Calculated properties

VASP (PBEsol with hybrid band edges) run on GaSe, doped with 10^18.05 cm⁻³ Cd, grown at 900 °C with anion share 1 finished: log10 of the hole concentration in cm⁻³ = 16.61, log10 of the number of compensating elementary charges per cm³ = 17.47, supersaturation (μ − μ_sat) = 0.0438 eV
r2SCAN+rVV10 run on Br6 Pb2 Pd1 (space group #14) finished: theoretical density = 6.35 g/cm^3, cohesion energy = 3.01 eV/atom
RPBE run on Ba1 Cu1(0001) (space group #194) finished: activation barrier E_a for dissociating gaseous NH₃ on the surface, calculated with the RPBE functional = 0.89 eV, DFT-RPBE NH₃ dissociation barrier relative to the adsorbed molecule = 1.25 eV, RPBE transition-state energy for NH₃ dissociation = 0.89 eV, ΔE_ads of undissociated NH₃ at the RPBE level = -0.36 eV, DFT-RPBE energy of side-by-side NH₃ dissociation products = -0.95 eV
r2SCANh run on Mn8 O21 Sr8 (space group #10) finished: theoretical density = 5.48 g/cm^3
r2SCAN run on Ge5 Hf4 Te3 (space group #12) finished: ΔH_f = -0.63 eV/atom
r2SCAN run on orthorhombic zirconium ruthenium phosphide finished: atomic volume = 15.3 Å^3/atom
r2SCAN+U run on Ba2 Fe1 O6 Ti1 (space group #123), neutral V_O finished: change in net spin moment caused by a single vacancy = 1.94 μ_B
HSE06 run on Cu1 I3 Pb1 (space group #164) finished: calculated E_g^dir = 2.68 eV
HSE06 run on samarium(III) oxide (space group #164) (remark: 4f levels left out) finished: calculated E_g^dir = 5.92 eV [experiment: Sm2O3 (cubic, Ia-3): band gap 5.0 eV]
r2SCAN run on fluorite-type strontium difluoride(1 1 1) finished: ionization energy = 8.10 eV [experiment: SrF2 (Fm-3m): ionisation energy 10.96 eV (printed as work function, counted from valence band top)]
r2SCAN run on Na1 Nb2 Se4 (space group #164) finished: ΔH_f = -1.11 eV/atom
r2SCAN run on Ca3AlP3 (space group Cmce) finished: atomic volume = 23.4 Å^3/atom
VASP (PBE-MBD) run on system CCl(CH₃)(CN)₂ finished: lattice energy = 59.9 kJ/mol, molar vol. = 85.4 cm³/mol
r2SCAN run on Cd1 Ni1 Y1 (space group #189) finished: ΔH_f = -0.35 eV/atom
r2SCAN run on Cd1 Ge1 S4 Sr1 (space group #82) finished: theoretical density = 3.85 g/cm^3, cohesion energy = 3.79 eV/atom [experiment: Cd1 Ge1 S4 Sr1 (orthorhombic, Ama2): density 3.908 g/cm³ (X-ray density)]
r2SCAN with spin-orbit coupling, ΔSCF scaled to measurement run on lithium metahafnate (space group #15) finished: A-band excitation energy of Bi(III) = 3.97 eV
PBE run on KZrS2 (space group R-3m) finished: atomic volume = 22.7 Å^3/atom
r2SCAN+rVV10 run on La1 Pt4 Rb1 (space group #51) finished: atomic volume = 20.1 Å^3/atom
Our DFT code (PBEsol) run on Si: the Si(001) surface with 1 Br, 1 Cl, 1 Si and 1 H added, structure e84c77 finished: ΔE vs. initial structure = -0.30 eV
PBE run on Ge2 Ni2 Sr1 (space group #139) finished: ΔH_f = -0.51 eV/atom
r2SCAN run on Br3 Cl1 K2 Sr1 (space group #26) finished: magnetic moment = 0.00 μ_B/atom
r2SCAN run on MgO: MgO with 2 B and 1 H added, and 3 Mg removed, in charge state −2, structure ae6e55 finished: ΔE vs. initial structure = 0.08 eV
r2SCAN run on W3ReSiP5 (space group Cm) finished: ΔH_f = -0.34 eV/atom
Our DFT code (PBEsol) run on C: diamond with 1 B and 1 S added, and 4 C removed, structure 9fc1a3 finished: ΔE vs. initial structure = -0.43 eV
r2SCAN run on Lu2 Pt1 Y1 (space group #62) finished: site magnetic moment (max.) = 0.05 μ_B, saturation magnetization = 0.05 T, abs((N_↑ − N_↓)/(N_↑ + N_↓)) at E_F = 6 %, energy of the lowest non-ferromagnetic order relative to the ferromagnetic state = 5 meV per magnetic atom
VASP (PBEsol) run on CuAlO₂ doped to 10^15.8 cm⁻³ with magnesium, grown at 500 °C in 10^−2 bar of hydrogen with anion and copper shares of 1 and 0.5 respectively, and subsequently annealed at 500 °C (remark: hydrogen from H2 or its compound with the anion, whichever gives it the lower chemical potential) finished: decimal logarithm of the solubility in atoms per cubic centimetre = 21.47, supersaturation (μ − μ_sat) = -1.14 eV
r2SCAN run on Au2 Pd1 Sc1 (space group #139) finished: theoretical density = 13.31 g/cm^3, formation energy ΔE_cp relative to the most competing phases = 20 meV atom⁻¹, cohesion energy = 4.48 eV/atom, DOS(E_F) = 0.44 per eV per atom
r2SCAN+rVV10 run on Ba1 O4 Sn1 Sr1 (space group #107) finished: atomic volume = 15.5 Å^3/atom
r2SCAN+rVV10 run on ZrWTc2 (space group Fm-3m), (110) surface finished: surface formation energy = 3.10 J/m^2
PET-MAD run on Pd2 Pt1 Sn3(11-20) (space group #193) finished: non-dissociative CH₄ adsorption energy for structures optimised and evaluated with a machine-learning interatomic potential = -0.15 eV, E_ads(dissociated CH₄, adjacent fragments, MLIP//MLIP) = 1.34 eV
PBE run on Li1 Pt1 (space group #187) finished: atomic volume = 13.9 Å^3/atom [experiment: volume 13.62 Å³/atom (diffraction)]
r2SCAN run on SiO2: α-quartz with 1 B, 2 O and 1 H added, structure b1cd42 finished: ΔE vs. initial structure = -14.52 eV